Mobile holes (h⁺) in silver orthosilicate (P4₂/n, tetragonal) was studied in HSE06+SOC, where its Seebeck coefficient at 600 K (doping 1e+18 per cm³) equals 668 μV/K, its Seebeck coefficient at 600 K (doping 1e+19 per cm³) equals 470 μV/K, its Seebeck coefficient at 600 K (doping 1e+20 per cm³) equals 275 μV/K and its Seebeck coefficient at 600 K (doping 1e+21 per cm³) equals 107 μV/K. Conduction electrons in layered LCO was studied in HSE06+SOC, where its highest power factor over relaxation time (300 K) equals 34 ×10¹⁰ W/(m K² s), its highest power factor over relaxation time (600 K) equals 71 ×10¹⁰ W/(m K² s) and its highest power factor over relaxation time (900 K) equals 89 ×10¹⁰ W/(m K² s). Mobile holes (h⁺) in La₂Te₄O₁₁ (C2/c, monoclinic) was studied in HSE06+SOC, where its Seebeck coefficient at 900 K (doping 1e+18 per cm³) equals 730 μV/K, its Seebeck coefficient at 900 K (doping 1e+19 per cm³) equals 532 μV/K, its Seebeck coefficient at 900 K (doping 1e+20 per cm³) equals 336 μV/K and its Seebeck coefficient at 900 K (doping 1e+21 per cm³) equals 155 μV/K. Within r2SCAN meta-GGA, B27 titanium monosilicide is found to have a mean linear thermal expansion (1000 K) of 9.5 ppm/K and a mean linear thermal expansion (1300 K) of 9.7 ppm/K. Within r²SCAN+SOC, conduction electrons in BaHf(BO₃)₂ (R3̄c, rhombohedral) is found to have a Seebeck coefficient at 300 K (doping 1e+18 per cm³) of -532 μV/K, a Seebeck coefficient at 300 K (doping 1e+19 per cm³) of -335 μV/K, a Seebeck coefficient at 300 K (doping 1e+20 per cm³) of -148 μV/K and a Seebeck coefficient at 300 K (doping 1e+21 per cm³) of -39 μV/K. Within r²SCAN+SOC, zinc aluminum telluride (I4̄, tetragonal) is found to have a undoped conductivity over relaxation time (900 K) of 7.5e-05 ×10¹⁸ per Ω m s. Within HSE06+SOC, HfZnPN (R-3m) is found to have a undoped Seebeck coefficient (600 K) of 165 μV/K and a undoped Seebeck coefficient (900 K) of 121 μV/K. B20 cobalt monosilicide (P2₁3, cubic) was studied in r2SCAN meta-GGA (remark: without LO-TO splitting), where its top optical phonon equals 441 cm⁻¹. In experiments on it, the highest zone-centre phonon is 420 cm⁻¹ (single crystal, infrared reflectivity). Within r2SCAN meta-GGA, ordered AgGa₀.₅Al₀.₅O₂ (I4̄, tetragonal) is found to have a vibrational free energy (50 K) of 61 meV/atom, a vibrational free energy (100 K) of 58 meV/atom, a vibrational free energy (200 K) of 43 meV/atom, a vibrational free energy (298 K) of 20 meV/atom, a vibrational free energy (600 K) of -87 meV/atom and a vibrational free energy (1000 K) of -284 meV/atom. RbEuPO4 (Pnma) was studied in r2SCAN meta-GGA (remark: has imaginary modes), where its most imaginary phonon frequency equals -55 cm-1, its highest phonon frequency equals 1079 cm-1 and its highest longitudinal phonon frequency at gamma equals 1079 cm-1. Within r2SCAN meta-GGA, KHAs₂O₆ (P2₁/c, monoclinic) is found to have a highest polar longitudinal frequency of 3266 cm-1. Electrons in chalcopyrite ZnSnP2 (I-42d) was studied in HSE06+SOC, where its Seebeck coefficient at 600 K (doping 1e+18 per cm³) equals -408 μV/K, its Seebeck coefficient at 600 K (doping 1e+19 per cm³) equals -260 μV/K, its Seebeck coefficient at 600 K (doping 1e+20 per cm³) equals -194 μV/K and its Seebeck coefficient at 600 K (doping 1e+21 per cm³) equals -99 μV/K.